| compound | symmetry | case | theory | calculated electronic band gap [eV] | measured |
|---|---|---|---|---|---|
| potassium hexachlorotitanate | P21/c | - | HSEsol | 3.50 | - |
| ordered Cd0.5Zn0.5Te | P-4m2 | - | revPBE+D3(BJ) | 1.02 | - |
| cubic silver oxide | Pn-3m | - | HSE06 | 1.18 | band gap = 1.4 eV |
| 8H-SiC | P63mc | -1.5% uniaxial strain along [11-20] | optB88-vdW | 1.78 | unstrained SiC (8H, P63mc): band gap = 2.86 eV (indirect, exciton gap) |
| gamma-triphosphorus pentanitride | - | - | r²SCAN | 3.23 | P3N5 (amorphous): optical gap = 5.1 eV (film, approximate value) |
| Ge3Si5 | Cmm2 | +1.6% uniaxial strain along [010] | PBE0@PBE | 1.48 | - |
| Al2GaN3 | P3m1 | - | GGA-PBEsol | 3.06 | Al2GaN3 (alloy, P63mc): band gap = 4.87 eV (film, optical transmittance and reflectance) |
| GeSiN2O | P21 | +2% (100) biaxial strain | GW (G0W0@PBE) | 5.40 | - |
| hexagonal lanthanum oxide | P-3m1 | - | r²SCAN | 4.23 | band gap = 5.5 eV (optical edge) |
| wurtzite BeO | P63mc | +2.4% biaxial strain in the (10-10) plane | HSE06 | 8.98 | unstrained BeO (P63mc): band gap = 10.6 eV |
| InGa2Sb2As | Imm2 | - | GGA-PBE | 0.00 | - |
| tetragonal lead titanate | - | - | WC | 1.89 | - |
| W2Mo2S3Se5 | P3m1 | at 8 GPa | GW (G0W0@PBE) | 0.65 | - |
| TiSi | Cmmm | -2% uniaxial strain along [001] | LDA | 0.00 | unstrained TiSi (Pnma): band gap = 0 eV (metallic, no gap) |
| InGaO3 | R32 | - | HSE06 | 3.31 | InGaO3 (β-Ga2O3 type, C2/m): band gap = 3.3 eV (approximate) |
| ZrSSe | P3m1 | - | rev-vdW-DF2 | 0.46 | ZrSSe (alloy, P-3m1): band gap = 1.32 eV (optical absorption) |